Computed values

| Compound | Symmetry | Case | experiment | Method | Remark | Result |
|---|---|---|---|---|---|---|
| Sn2S3Se | P3m1, #156 | -1% isotropic strain within the (0001) plane | - | PET-OMat-S+D3(BJ) (machine-learned potential) | - | E_strain 2.122 meV per atom; avg. in-plane stress (+ = tension) -1.486 GPa |
| NbTiGe2 | Pmmm | - | - | r2SCAN+rVV10 | - | theoretical energy gap 0.00 eV |
| InGa3Se4 | P3m1 | - | - | PBE+D3(BJ) | - | hole conductivity effective mass (directional harmonic mean) 0.174 m0 |
| RbBaInP2 | P-4m2, #115 | - | - | DFT-PBE | - | average volume per atom 40.7 Å3/atom |
| rutile-type iridium oxide | - | - | - | SCAN | - | DOS near E_F (about ±0.2 eV) 0.468 states/eV per atom |
| InP (indium phosphide) | - | ε_[110] = -0.5%, uniaxial | InP (F-43m): highest zone-centre phonon 304 cm⁻¹ (at room temperature, by Raman scattering, on a single crystal) | Vashishta (force field) | without LO-TO splitting | highest optical phonon frequency at Γ 322 cm^-1 |
| cubic perovskite lead metastannate | - | - | PbSnO3 (Fd-3m): band gap 2.8 eV (powder, UV-vis diffuse reflectance) | HSEsol | - | theoretical energy gap 2.48 eV |
| RhIrO4 | Pmn21, #31 | ε_[100] = +1.5%, uniaxial | - | DFT-PBEsol | - | average volume per atom 10.5 Å3/atom |